DFT results

1. In2V2O7 in C2/m: r2SCANh volume 13.2 Å³/atom
2. SiSe2 (silicon diselenide) in P21/c: r2SCAN+D4 volume 27.4 Å³/atom; vs lab value: SiSe2 (Ibam): volume = 28.25 Å³/atom (diffraction)
3. Mn2Ga3 in I4/mmm: DFT (r2SCAN) volume 14.5 Å³/atom
4. K2HfF6 (potassium hexafluorohafnate) in C2/c: r2SCAN0 volume 14.1 Å³/atom
5. Ag2InGaSe4 in I-4: hybrid DFT (HSE06) volume 26.6 Å³/atom
6. KPbPS4 in Pnma: r2SCAN+rVV10 volume 25.5 Å³/atom; vs lab value: volume = 26.24 Å³/atom (diffraction)
7. Dy2Mo3O12 in P-421m: r2SCANh volume 16.7 Å³/atom
8. TaSbO5 in C2/c: r2SCAN+rVV10 volume 12.1 Å³/atom
9. Mg4ZnO5 in C2/m: hybrid DFT (HSE06) volume 9.4 Å³/atom
10. Rh3Sn in P63/mmc: DFT (r2SCAN) volume 15.1 Å³/atom
11. ZrTiC in C2/m: DFT (r2SCAN) volume 15.2 Å³/atom
12. Sc4BSe3 in R-3m: DFT (r2SCAN) volume 19.2 Å³/atom
13. Na2Pd3Sn5 in Cmc21: DFT (r2SCAN) volume 21.7 Å³/atom
14. LiSiS2 in P2/m: r2SCAN+rVV10 volume 18.4 Å³/atom
15. olivine-type calcium orthogermanate: DFT (r2SCAN) volume 14.4 Å³/atom; vs lab value: volume = 14.46 Å³/atom (295 K, diffraction)
16. Sr2Zn5Al5 in Pmmm: DFT (r2SCAN) volume 19.3 Å³/atom